First-principles data

monoclinic Mg$_8$Hg$_8$Zn$_{16}$TeSe$_{31}$ (Cm) by HSEsol -> calculated band gap with spin-orbit coupling 1.71 eV, density 5.66 g/cm³, energy above competing phases 30 meV/atom
3C-carborundum, phosphorus at an interstitial site (P$_\text{i}$) by the study of a defect in DD-RSH-CAM (with r2SCAN's lattice and size correction) -> defect's donor level by DD-RSH-CAM, below the conduction-band bottom 0.50 eV, defect's deepest level by DD-RSH-CAM, from the nearer band edge 1.02 eV
hexagonal Tl$_3$(CO$_3$)F (P6$_3$/m) by HSE06 -> calculated band gap 3.5 eV
(1$\bar{1}$0)-oriented triclinic Lu$_{15}$Bi$_{16}$ReO$_{48}$ surface (P1) by r²SCAN -> surface energy 0.7 J/m²
(130)-oriented β-LaYbS$_3$ surface by r2SCAN+rVV10 -> ionization energy 5.0 eV
AgCuHgSnTe4 (I-4), interstitial Na by the study of a defect (r2SCAN, against HSE06's band edges) -> defect's formation energy in mid-gap, under the growth that favours it 0.52 eV, interstitial's formation energy in mid-gap, from its element -1.19 eV
(312)-oriented tetragonal ordered Hg$_{0.2}$Cd$_{0.8}$Te surface (I$\bar{4}$) by r2SCAN+rVV10 -> surface energy 0.3 J/m²
wurtzite cadmium(II) telluride (P6$_3$mc), helium at an interstitial site (He$_\text{i}$) by r2SCAN+rVV10 -> binding energy of one added He atom -0.21 eV, volume that one added He atom takes up 2.7 Å³, change of the cell's net moment with one He atom added 0.00 μB
Cd2Sb2O7 (Fd-3m) by r²SCAN -> volume 12 Å³ per atom
tetragonal Ba$_3$TiS$_5$ (I4/mcm) by HSE06 -> calculated band gap 2.3 eV
monoclinic RhAs$_2$ (rhodium diarsenide) (P2$_1$/c) by r2SCAN+rVV10 -> density 8.09 g/cm³, energy above competing phases -71 meV/atom, cohesive energy 4.56 eV/atom; vs expt.: density = 8.15 g/cm³ (CoSb2 type, X-ray density, X-ray diffraction)
beta-GaAlO$_3$ by HSE06 -> calculated least direct gap 5.20 eV; vs expt.: GaAlO3 (alloy, R-3c): band gap = 6.45 eV (film, XPS energy-loss onset)
Ca5Ge3H (I4/mcm) by r²SCAN -> largest atomic moment 0.10 μB, magnetisation 0.05 T, size of the spin polarisation at Fermi level 42 %, lead of parallel spins over the best other order 7 meV per magnetic atom
orthorhombic Ni$_2$Si$_3$ (Pnma) by r²SCAN -> shear modulus 86 GPa, Young's modulus 216 GPa
(111)-oriented tetragonal pentavanadium trisilicide surface by r²SCAN -> work function 4.3 eV
cubic Zr$_4$Os$_2$N (Fd$\bar{3}$m) by r²SCAN -> surface energy of the lowest termination of the easiest face at the N-rich limit 1.90 J/m², work function of the lowest termination of the easiest face at the N-rich limit 3.23 eV
orthorhombic ZnBeO$_2$ (Pna2$_1$) by r2SCAN+rVV10 -> electrons' distance to the next band at their edge 3.65 eV, holes' least distance to the next band, among the states near their edge 0.00 eV, hole mass in the lightest direction 1.41 mₑ, hole mass in the heaviest direction 3.78 mₑ, distance from the holes' edge to the other spin's 0.00 eV, holes' distance to the next band at their edge 0.05 eV
delafossite silver aluminium oxide (R$\bar{3}$m) by HSE06 -> volume 11 Å³ per atom; vs expt.: AgAlO2 (P63/mmc): volume = 11.09 Å³/atom (diffraction)
orthorhombic YRhSb (Pnma), nonmagnetic calculation by r²SCAN -> density 8.19 g/cm³, cohesive energy 5.15 eV/atom, states at Fermi level 0.452 per eV per atom
LuGa8V7O24 (P-3m1) by r2SCAN+U (remark: the magnetic order is undecided) -> magnetic moment 0.3 μB per atom
cubic Ni$_6$Sn$_2$B (Fm$\bar{3}$m) by r2SCAN+rVV10 -> shear modulus 55 GPa, Young's modulus 150 GPa
orthorhombic AgCdInSe$_3$ (C222$_1$) by r2SCAN+rVV10 -> volume 28 Å³ per atom
orthorhombic SrSn$_2$O$_3$ (Pcca) by G0W0 with the Bethe-Salpeter equation (from r2SCAN) (remark: estimated for the indirect exciton, with the direct one at 3.34 eV) -> calculated optical gap by G0W0 and the Bethe-Salpeter equation 3.16 eV
YBiTe3 (P21/m), element: Te by r2SCAN+D4 -> energy of a vacancy of Te in a face 2.17 eV